Simulation summary

* Mn5FeGe2 (manganese iron germanide) (Amm2, no. 38), [100]–[010] shear strain: +4.5%: LDA density of states within about 0.2 eV of the Fermi level 1.191 states/eV per atom, spin polarisation near the Fermi level 35.84 %, largest spin moment on one atom 1.443 μB, energy relative to the unstrained cell 5.476 meV/atom, shear stress 3.408 GPa
* WMoS2Se2 (P-6m2, no. 187), at 8 GPa: LDA (remark: without LO-TO splitting) highest zone-center phonon frequency 478 cm⁻¹
* Ta3VO10 (Amm2): r²SCAN longest distance from Ta to its first shell of neighbours 2.017 Å
* LiFePO4 (I-4, no. 82): HSE net magnetic moment 0.57 μB per atom [experiment: LiFePO4 (orthorhombic olivine, Pnma): saturation moment per atom = 0.6286 μB (single crystal, in a saturating field, 5 K, pulsed-field magnetization)]
* Fe5Co4Pt intermetallic (P4/mmm, no. 123): r²SCAN net magnetic moment 2.30 μB per atom
* Ir2TlPb2 (P-3m1): PET-OMat-S (machine-learned potential) volume 22.6 Å³ per atom
* TiCrO4 (titanium chromium oxide) (Pmn21, no. 31): GGA-PBE net magnetic moment 0.33 μB per atom
* YNb intermetallic (Cm, no. 8), -1% uniaxial deformation along [100]: GGA-PBE longest distance from Nb to its first shell of neighbours 3.361 Å, mean transverse strain 0.429 %
* YScInN3 (Imm2): GGA-PBEsol formation energy -1.24 eV per atom
* MoSeTe, freestanding sheet, in-plane strain: +1.2%, biaxial: GGA-PBE ionization potential 5.07 eV
* TiSiO4 (P2), -1% biaxial strain in the (001) plane: GGA-PBEsol (remark: doubtful) hole mass (harmonic mean over directions) 2.232 m_e
* BaSrPd4Bi4 (C2/m): GGA-PBE volume 27.3 Å³ per atom
* InAlO3 (R3c): HSE calculated band gap 3.86 eV
* CeOTe, freestanding sheet: GGA-PBEsol (remark: doubtful) work function 5.36 eV
* SrHoMn4O7 (strontium holmium manganese oxide) (Cmc21, no. 36): PBE+U volume 15.0 Å³ per atom
* CoNiCuIn (F-43m): RPBE net magnetic moment 0.41 μB per atom
* In3P2Sb (P3m1, no. 156): GGA-PBEsol shear modulus (Hill average) 25.52 GPa, Young's modulus (Hill average) 66.39 GPa, elastic constant C11 93.28 GPa, elastic constant C12 38.74 GPa, elastic constant C13 32.50 GPa, elastic constant C33 105.1 GPa
* Nb2WCN2 (Amm2, no. 38): GGA-PBE lattice constant a 2.868 Å, lattice constant b 8.862 Å, lattice constant c 5.115 Å, density 10.47 g/cm³, mean distance to the nearest neighbour 2.210 Å
* fluorite-type CoSi2 (Fm-3m, no. 225): GGA-PBE volume 12.8 Å³ per atom [experiment: volume = 12.87 Å³/atom (diffraction)]
* In2GaAlS6 (indium gallium aluminum sulfide) (P-6m2, no. 187): GGA-PBE calculated smallest direct gap 0.193 eV
* Zr2Ga3Al3 intermetallic (I-4m2, no. 119), under biaxial strain of -0.8% in the (001) plane: GGA-PBE density of states within about 0.2 eV of the Fermi level 0.243 states/eV per atom
* TiAgIr2 (P4/mmm): PET-OMat-S (machine-learned potential) (remark: without LO-TO splitting) highest zone-center phonon frequency 212 cm⁻¹
* ScGaN2 (scandium gallium nitride) (P3m1, no. 156): GGA-PBE formation energy -1.00 eV per atom
* Hf2SiN4 (Cc): AM05 mean electron effective mass 1.43 electron masses
* CuInTe2 (copper indium telluride) (R-3m, no. 166): PET-OMat-S (machine-learned potential) shear modulus (Hill average) 18.79 GPa, Young's modulus (Hill average) 50.81 GPa, elastic constant C11 75.16 GPa, elastic constant C12 49.08 GPa, elastic constant C13 45.48 GPa, elastic constant C33 84.31 GPa [experiment: CuInTe2 (chalcopyrite, I-42d): Young's modulus = 64 GPa (ultrasound)]
* Sn5ZnSSe5 (Pm, no. 6): PET-OMat-S (machine-learned potential) (remark: without LO-TO splitting) highest zone-center phonon frequency 243 cm⁻¹
* W2Se3Te (P3m1, no. 156), under biaxial strain of +1% in the (0001) plane: r²SCAN calculated band gap 0.83 eV
* SnSiS4 (I-4, no. 82), same cell size and shape as SnGeS4: LDA (remark: doubtful) hole mass (harmonic mean over directions) 0.733 m_e
* spinel MgRh2O4 (Fd-3m, no. 227): GGA-PBE volume 11.6 Å³ per atom [experiment: volume = 11.08 Å³/atom (diffraction)]
* CdInAlO4 (cadmium indium aluminum oxide) (R3m, no. 160), -1% uniaxial deformation along [0001]: MACE-MPA-0 (machine-learned potential) lowest optical phonon at the zone centre (negative if imaginary) 71.93 cm⁻¹
* AuReO4 (I41/a): r²SCAN (remark: doubtful: it relaxed to a cell whose proportions differ from the given one's by over 8%) hole mass (harmonic mean over directions) 2.268 m_e, elastic constant C11 58.00 GPa, elastic constant C12 33.61 GPa, elastic constant C13 49.07 GPa, elastic constant C33 78.87 GPa
* ScNbC2 (scandium niobium carbide) (P4/mmm, no. 123): GGA-PBEsol density of states within about 0.2 eV of the Fermi level 0.173 states/eV per atom, mean Fermi velocity 4.681 10⁵ m/s